Calculated properties

We ran r2SCAN+rVV10 on NbTeI (space group P31m, no. 157) and found that its bulk modulus is 31 GPa.
When Sm₃Si₆N₁₁ (space group P4bm, no. 100) is calculated with r²SCAN, the shear modulus is 107 GPa and the Young's modulus is 262 GPa.
We ran r2SCAN+rVV10 on rock-salt NaH and found that its volume is 14 Å³/atom. Measurements on NaH (Fm-3m) find a volume of 14.53 Å³/atom (diffraction).
We ran r2SCAN+rVV10 on chalcopyrite ZnSnAs₂ (space group I4̄2d, no. 122) and found that its lattice thermal conductivity in its best direction at 300 K by the Boltzmann equation in r2SCAN is 18.68 W/(m K).
When Na₃Li₃As₂ (space group P2₁/m, no. 11) (temperature: 300) is calculated with Boltzmann equation in PET-MAD, on a structure that the potential relaxed and DFT didn't, the share of the lattice thermal conductivity that is tunnelling between modes at 300 K by the Boltzmann equation in a learned potential is 21.00 %, the share of the heat-carrying phonons' scattering that is by four-phonon collisions at 300 K by the Boltzmann equation in a learned potential is 15.0 %, the free path beyond which half of the heat is carried at 300 K by the Boltzmann equation in a learned potential is 9.2 nm, the lattice thermal conductivity along a at 300 K by the Boltzmann equation in a learned potential is 1.28 W/(m K), the lattice thermal conductivity along b at 300 K by the Boltzmann equation in a learned potential is 1.73 W/(m K) and the lattice thermal conductivity along c at 300 K by the Boltzmann equation in a learned potential is 1.01 W/(m K).
We ran r²SCAN on Cu₃VTe₄ (space group I4̄c2, no. 120) and found that its density is 6.02 g/cm³, its energy above competing phases is 60 meV/atom and its cohesive energy is 3.42 eV/atom.
We ran r²SCAN on Sc₂Sn₃TeO₁₂ (space group Cmmm, no. 65) and found that its volume is 12 Å³/atom.
We ran HSE on TlBa₂NbO₆ (space group R3̄m, no. 166) and found that its calculated band gap is 4.0 eV.